Calculated properties

## monoclinic Rb2GeS3 (space group C2/m), biaxially strained by +4.5% in the (001) plane
AM05 results
volume: 34 Å³/atom
expt.: unstrained Rb2GeS3 (C2/m): volume = 30.40 Å³/atom (296 K, diffraction)

## monoclinic Co3NiSi8 (space group C2/m), biaxially strained by +1% in the (001) plane
MACE-MPA-0 (machine-learned potential) results
volume: 13 Å³/atom

## tetragonal Fe7Co3Pd3Ni (space group P4mm)
PBE results
volume: 12 Å³/atom

## tetragonal ZnCl2 (zinc chloride) (space group P42/nmc)
SevenNet-0+D3(BJ) (machine-learned potential) results
volume: 24 Å³/atom
expt.: ZnCl2 (P21/c): volume = 25.10 Å³/atom (diffraction)

## tetragonal ZrGeTiSiO8 (space group I-4m2), at 10 gigapascals
PBEsol results
volume: 10 Å³/atom

## MnSnO3 (space group R3c)
rigid-ion Morse (force field) results
volume: 12 Å³/atom
expt.: MnSnO3 (R-3): volume = 12.02 Å³/atom (diffraction)

## monoclinic ordered InSe0.5S0.5 (space group Pm)
PBE+D3(BJ) results
volume: 28 Å³/atom

## trigonal ordered In0.5Ga0.5Sb (space group P3m1), at 1.5 gigapascals
PET-OMAD-S (machine-learned potential) results
volume: 31 Å³/atom